{"formula": "SnSiO4", "sg": "Cmmm, #65", "case": "under +2% of biaxial strain in the (001) plane ({001} on the underlying tetragonal axes)", "xc": "GGA-PBEsol", "calculated maximum gap around the Fermi energy [eV]": 1.770, "calculated E_LUMO − E_HOMO [eV]": 1.770}
{"formula": "Zn3Cd3TeS2Se3", "sg": "P31m, #157", "case": "Va(Cd)[0] center, 36-atom cell", "xc": "r2SCAN+D3(BJ)", "remark": "doubtful: the moment doesn't fit the electron count, so bands are partly filled on this k-mesh", "calculated maximum gap around the Fermi energy [eV]": 1.215, "calculated E_LUMO − E_HOMO [eV]": 0.000}
{"formula": "α-LiH2N", "xc": "HSE03", "calculated maximum gap around the Fermi energy [eV]": 4.649, "calculated E_LUMO − E_HOMO [eV]": 4.649}
{"formula": "ZnMgSiO4", "sg": "I2_12_12_1, #24", "case": "Al(Zn) center, 1 in 4", "xc": "HSEsol", "calculated maximum gap around the Fermi energy [eV]": 4.704, "calculated E_LUMO − E_HOMO [eV]": 0.000}
{"formula": "alpha-cristobalite silica", "sg": "P4_12_12, #92", "case": "Ga(Si) center, 1 in 8", "xc": "GGA-PBEsol", "calculated maximum gap around the Fermi energy [eV]": 5.871, "calculated E_LUMO − E_HOMO [eV]": 0.000, "experiment": "undoped SiO2 (phase not stated): band gap = 9.0 eV (indirect)"}
{"formula": "Sc2InAl2N5", "sg": "Cm", "case": "neutral In-on-Al antisite (6-fold site), 30-atom cell", "xc": "vdW-DF-cx", "calculated maximum gap around the Fermi energy [eV]": 1.765, "calculated E_LUMO − E_HOMO [eV]": 1.765}
{"formula": "Mg4SSe3", "sg": "Pm", "case": "neutral S vacancy, 32-atom cell", "xc": "GGA-PBEsol", "calculated maximum gap around the Fermi energy [eV]": 1.903, "calculated E_LUMO − E_HOMO [eV]": 1.903}
{"formula": "Ga2Cu2SSe3", "sg": "C2, #5", "case": "Va(S)[0] center, 32-atom cell", "xc": "GGA-PBE", "calculated maximum gap around the Fermi energy [eV]": 0.440, "calculated E_LUMO − E_HOMO [eV]": 0.440, "experiment": "undoped CuGaS0.5Se1.5 (alloy, I-42d): band gap = 1.87 eV (experimental value quoted from Samanta)"}
{"formula": "pyrite-type HAlO2", "case": "N(O) center, 1 in 16", "xc": "GGA-PBEsol", "calculated maximum gap around the Fermi energy [eV]": 4.113, "calculated E_LUMO − E_HOMO [eV]": 0.839}
{"formula": "InAlN2", "sg": "I-42d", "xc": "HSE06@PBE", "calculated maximum gap around the Fermi energy [eV]": 2.514, "calculated E_LUMO − E_HOMO [eV]": 2.514, "experiment": "Al0.5In0.5N (alloy, wurtzite, P63mc): optical gap = 2.56 eV (film, sputtered on sapphire, degenerate n-type 10^20-10^21 cm-3, Burstein-Moss shifted)"}
{"formula": "GeSiO4", "sg": "C222_1, #20", "xc": "HSE", "calculated maximum gap around the Fermi energy [eV]": 6.336, "calculated E_LUMO − E_HOMO [eV]": 6.336}
{"formula": "GeSiN2O", "sg": "P2_1, #4", "xc": "DFT-LDA", "calculated maximum gap around the Fermi energy [eV]": 3.737, "calculated E_LUMO − E_HOMO [eV]": 3.737}